Computed values

1. HgAg2GeS2Te2 (space group Fmm2, No. 42): HSE06 (remark: doubtful) calculated minimum direct band gap 0.611 eV
2. delafossite CuGaO2 (space group R-3m), at 5 GPa: r2SCANh calculated minimum direct band gap 3.455 eV; vs measured: CuGaO2 (Pna21) at ambient pressure: band gap = 1.47 eV (powder, diffuse reflectance absorption edge)
3. Ga2W5Hf (space group P-4m2, No. 115): r2SCAN frequency of the lowest Γ-point optical mode (negative values denote imaginary frequencies) 72.94 1/cm
4. Sc6P3TeSe2 (space group C2/m, No. 12): r2SCAN+D3(BJ) volume 20.0 Å3/atom
5. ZnCd2MgSe4 (space group R3m, No. 160): WC volume 26.6 Å3/atom
6. Pt3Cu (space group P4/mmm, No. 123): r2SCAN (remark: doubtful) density of states N(E) averaged over approximately E_F ± 0.2 eV 1.315 states/eV per atom, avg. Fermi velocity v_F 3.573 10⁵ m/s
7. Ta4Al (space group I4/m): HISS calculated band gap E_g 0.00 eV
8. Ga2CoNb (space group P4/mmm, No. 123): PET-OMat-S (machine-learned potential) volume 14.3 Å3/atom